Formula & Symmetry & Case & experiment & Method & Mean atomic volume [A^3/atom] \\
\hline
Hf1 Mo3 N4 & P-3m1, no. 164 & - & - & PBEsol & 10.2 \\
zinc-blende ZnS & - & +1% biaxial strain in the (111) plane & unstrained ZnS (F-43m): volume 19.84 Å³/atom (diffraction) & CHGNet 0.3.0 (machine-learned potential) & 20.5 \\